First-principles data

| Crystal | Symmetry | System | Method | Remark | Result | experimental value |
|---|---|---|---|---|---|---|
| ullmannite-type IrSbSe | P2_13 | - | DD-r2SCANH with spin-orbit coupling | - | excess of the least direct gap over the band gap by DD-r2SCANH 0.17 eV | - |
| CoGeMn | Pnma | - | DFT (r2SCAN) | - | energy of the cheapest swap of two unlike atoms 1.37 eV | - |
| Ba2Ta2O7 | Cmcm | - | r2SCAN for the defects, against the other code's G0W0 band edges | - | p-type doping limit above G0W0's valence-band top 2.42 eV; n-type doping limit below G0W0's conduction-band bottom 0.35 eV | - |
| Ir6O36TlY17 | P1 | no spin | r2SCANh | - | volume 14 Å³ per atom | - |
| KCuTe | P63/mmc | gap: HSE06, wavelength: 589, thickness: 500 | r2SCAN with spin-orbit coupling, by independent particles and with the shift to HSE06's gap | - | spread of the onset of absorption between polarisations with spin-orbit coupling 1.78 eV; absorption coefficient at 589 nm with spin-orbit coupling 4.44 per μm; limiting solar efficiency of a film 500 nm thick with spin-orbit coupling 27.3 %; electronic permittivity by independent particles with spin-orbit coupling 6.15 | - |
| Al8Ca3O16Os | P1 | - | DFT (r2SCAN) | the magnetic order is undecided | largest atomic moment 1.08 μB; magnetisation 0.08 T; lead of parallel spins over the best other order 0.0 meV per magnetic atom | - |
| CaGaSm(101) | Pnma | - | DFT (r2SCAN) | - | surface energy 0.9 J/m² | - |
| rocksalt barium sulfide | - | - | DFT (r2SCAN) | - | volume 33 Å³ per atom | volume = 32.58 Å³/atom (diffraction) |
| AuGe2Sr2 | C2/m | - | DFT (LDA) | - | volume 24 Å³ per atom | - |
| MnMoV4 | P4/mmm | - | r2SCAN+rVV10 | - | elongation of the equilibrium shape 1.02; flatness of the equilibrium shape 1; mean surface energy of the equilibrium shape 2.924 J/m²; formation energy of a 5 nm particle 0.196 eV per atom | - |
| monoclinic vanadium(III) oxide | - | - | DFT (r2SCAN) | - | bulk modulus 201 GPa | V2O3 (R-3c): bulk modulus = 173.5 GPa |
| Cs5GeAs3 | Pnma | (001) surface | the study of adsorption in HSE06+D4 (starting from r2SCAN's structures) | at this coverage | adsorption energy of H by HSE06+D4 0.35 eV; adsorption energy of H less that of S by HSE06+D4 1.87 eV | - |